First-principles data

Sr2Ir2GaSn (P4mm) by GGA-PBEsol => lowest optical phonon at the zone centre (negative if imaginary) 81.06 cm⁻¹, resistivity from phonons at 300 K (in the basal plane) 52.08 μΩ cm, resistivity from phonons at 300 K (along c) 49.68 μΩ cm, electron-phonon coupling constant λ 0.366, electrons' mean free path at 300 K 4.861 nm
Al<sub>3</sub>PSb<sub>2</sub> (P3m1), -0.8% strain applied along the [0001] axis by GGA-PBEsol => energy relative to the unstrained cell 0.579 meV/atom, uniaxial stress, positive in tension -0.850 GPa
orthorhombic calcium metagermanate perovskite, -1.5% equibiaxial strain in (100) by rigid-ion Morse (force field) => energy relative to the unstrained cell 6.712 meV/atom, mean in-plane stress, positive in tension -6.945 GPa
TiVW (P4/nmm) by HSE => density of states within about 0.2 eV of the Fermi level 1.017 states/eV per atom
Ag3AuSe2 (R32) by r²SCAN => formation energy -0.09 eV per atom [lab value: Ag3AuSe2 (I4132): formation enthalpy -77 kJ/mol, or -0.133 eV per atom (at 298 K, by galvanic cell measurements)]
ordered In<sub>0.5</sub>Ga<sub>0.5</sub>As<sub>0.75</sub>Sb<sub>0.25</sub> (Amm2) by r²SCAN => formation energy -0.33 eV per atom
ordered Ta<sub>0.5</sub>Nb<sub>0.5</sub>CoSi<sub>0.75</sub>Ge<sub>0.25</sub> (I-42m) by GGA-PBEsol => formation energy -0.66 eV per atom
Sr2Au (Fm-3m) by HSE => formation energy -0.44 eV per atom
Cr<sub>3</sub>N (P-6m2) by HISS => net magnetic moment 1.76 μB per atom
Ni<sub>2</sub>Ta (Cmcm), using the TaPt<sub>2</sub> cell parameters by GGA-PBEsol => density of states within about 0.4 eV of the Fermi level 0.547 states/eV per atom, highest zone-centre vibration of the computed cell 180.5 cm⁻¹
AuSbSr<sub>2</sub> (P4/mmm) by GGA-PBEsol => bulk modulus 42 GPa
BCuRh<sub>2</sub>Sc (P4/mmm) by HSE => computed band gap 0.00 eV